Q: What does PBEsol give for beta1-Cu3Al (uniaxial strain ε = +1% along [001])?
A: The wavenumber of the lowest-lying optical phonon at the Brillouin zone centre (negative if imaginary) is 159.8 1/cm.

Q: What does HSE06 give for Ca2ZnPtN [P4/mmm, #123] (remark: without LO-TO splitting)?
A: The ω_max(Γ) is 618 1/cm.

Q: What does PBEsol give for InB3Sb2As2 [Amm2] (-4.5% biaxial strain in the (001) plane, other dimensions held)?
A: The N(E) within ~0.2 eV of EF is 0.190 states/eV per atom, the ΔE vs. the undeformed cell is 51.72 meV/atom and the mean in-plane stress σ∥ (positive = tensile) is -10.64 GPa.

Q: What does r2SCAN give for half-Heusler ZrCoAs (-1.2% biaxial strain parallel to (001))?
A: The wavenumber of the lowest-lying optical phonon at the Brillouin zone centre (negative if imaginary) is 213.6 1/cm, the mean phonon thermal conductivity κph at a temperature of 300 K is 23.10 W/m·K, the 300 K lattice thermal conductivity (LTC) transverse to the c axis is 23.34 W/m·K, the c-axis phonon thermal conductivity κph at room temperature is 22.62 W/m·K and the average lattice thermal conductivity of the isotopically pure crystal at room temperature is 23.90 W/m·K.

Q: What does r2SCAN give for Ca2Mg3Pd2 [C2/m, #12] (+2% biaxial strain parallel to (001))?
A: The unit-cell edge length a is 10.80 angstrom, the cell parameter along the b axis is 4.379 angstrom, the cell length c is 7.577 angstrom, the ρ_calc is 3.732 g/cm³, the average nearest-neighbor distance ⟨dNN⟩ is 2.834 angstrom and the shortest Ca–neighbor distance in the first coordination shell is 3.056 angstrom.

Q: What does HSE06 give for HfTiInN [P-3m1, #164]?
A: The N(E) within ~0.2 eV of EF is 0.318 states/eV per atom.

Q: What does HSE06 give for GaAlPBi [Pmm2, #25] (using the GaAlPSb cell parameters)?
A: The theoretical band gap is 0.49 eV.

Task: estimate the HISS result for TiAl2 [P6222].
Answer: V/N 16.6 A^3/atom
Measurements on TiAl2 (Cmmm) find a volume of 16.09 Å³/atom (diffraction).